{"formula": "argutite (GeO2)", "xc": "rigid-ion Morse (force field)", "bulk modulus [GPa]": 282, "observed": "bulk modulus 258 GPa (argutite, isothermal)"}
{"formula": "ZrTi7N8", "sg": "C2/m", "xc": "GFN1-xTB (tight binding)", "bulk modulus [GPa]": 230}
{"formula": "Cs4BiTaBr12", "sg": "P-3m1", "xc": "PET-MAD-S 1.6+D3(BJ) (machine-learned potential)", "bulk modulus [GPa]": 11}
{"formula": "ZnO", "sg": "R-3m", "case": "using the NiO cell parameters", "xc": "GGA-PBEsol", "bulk modulus [GPa]": 301, "observed": "unstrained ZnO (wurtzite, P63mc): bulk modulus 143 GPa"}
{"formula": "Cs2HgF4", "sg": "I4/mmm", "xc": "GGA-PBEsol", "bulk modulus [GPa]": 34}
{"formula": "CuPt-ordered InGaSb2", "xc": "MACE-MPA-0+D3(BJ) (machine-learned potential)", "bulk modulus [GPa]": 48}
{"formula": "In3P2Sb", "sg": "Imm2", "case": "using the In3As2Sb cell parameters", "xc": "GGA-PBEsol", "bulk modulus [GPa]": 40}
{"formula": "AgCuCl2", "sg": "R3m", "xc": "GFN1-xTB (tight binding)", "bulk modulus [GPa]": 49}
{"formula": "AuInAl", "sg": "F-43m", "xc": "GGA-PBE", "bulk modulus [GPa]": 78}
{"formula": "YbMnO2", "sg": "R-3m", "xc": "PET-OMat-S (machine-learned potential)", "remark": "not the ground state", "bulk modulus [GPa]": 110}
{"formula": "Ta2NbN3", "sg": "Pmc21", "xc": "PET-OMat-S (machine-learned potential)", "bulk modulus [GPa]": 300}
{"formula": "H4CaMgO4", "sg": "C2/m", "xc": "PBE+D3(BJ)", "bulk modulus [GPa]": 48}
{"formula": "Cu", "sg": "Fm-3m", "xc": "GGA-PBEsol", "bulk modulus [GPa]": 166, "observed": "bulk modulus 140 GPa (fcc)"}
{"formula": "Cd2Sb2O7", "sg": "C2/m", "xc": "GGA-PBE", "bulk modulus [GPa]": 76}
{"formula": "Ag2ZnSiSe4", "sg": "I-4", "xc": "GGA-PBEsol", "bulk modulus [GPa]": 62}
{"formula": "MoCoSi", "sg": "F-43m", "xc": "GGA-PBE", "bulk modulus [GPa]": 206}
{"formula": "YGa2InN4", "sg": "P2/m", "xc": "GGA-PBEsol", "bulk modulus [GPa]": 158}
{"formula": "TaNbAl6", "sg": "C2/m", "case": "C2/m site ordering, fraction of unlike pairs = 83%", "xc": "MACE-MPA-0 (machine-learned potential)", "bulk modulus [GPa]": 161}
{"formula": "LaAg", "sg": "Pm-3m", "xc": "GGA-PBEsol", "bulk modulus [GPa]": 58, "observed": "bulk modulus 48.9 GPa (270 K, from measured elastic constants)"}
{"formula": "YAlN2", "sg": "C2/m", "xc": "GGA-PBEsol", "bulk modulus [GPa]": 141}
{"formula": "In3GaP4", "sg": "P-43m", "xc": "PET-OMat-S (machine-learned potential)", "bulk modulus [GPa]": 62}
{"formula": "In2GaP3", "sg": "P3m1", "xc": "PET-MAD-S 1.6 (machine-learned potential)", "bulk modulus [GPa]": 68}
{"formula": "MoPb2", "sg": "P6222", "xc": "r²SCAN", "bulk modulus [GPa]": 99}
{"formula": "PtCdPb", "sg": "P-42m", "xc": "SevenNet-l3i5 (machine-learned potential)", "bulk modulus [GPa]": 65}
{"formula": "HfSnSSe3", "sg": "P3m1", "xc": "PET-OMat-S+D3(BJ) (machine-learned potential)", "bulk modulus [GPa]": 39}
{"formula": "Zn4S2SeTe", "sg": "P3m1", "xc": "PET-OMat-S (machine-learned potential)", "bulk modulus [GPa]": 56}
{"formula": "HfZrO3S", "sg": "Pmm2", "case": "using the HfZrO3Se cell parameters", "xc": "MACE-MPA-0+D3(BJ) (machine-learned potential)", "bulk modulus [GPa]": 57}
{"formula": "Cd4Se3Te", "sg": "Pmm2", "case": "using the Hg4Se3Te cell parameters", "xc": "Stillinger-Weber (force field)", "bulk modulus [GPa]": 49}
{"formula": "In2ScLaO6", "sg": "P-6m2", "xc": "GGA-PBEsol", "bulk modulus [GPa]": 132}
{"formula": "CuZnO2", "sg": "P3m1", "xc": "MACE-MPA-0 (machine-learned potential)", "bulk modulus [GPa]": 126}
{"formula": "ZnHgS2", "sg": "P-4m2", "xc": "Stillinger-Weber (force field)", "bulk modulus [GPa]": 77}
{"formula": "CdIn2HfO6", "sg": "P-6m2", "xc": "SevenNet-l3i5 (machine-learned potential)", "bulk modulus [GPa]": 118}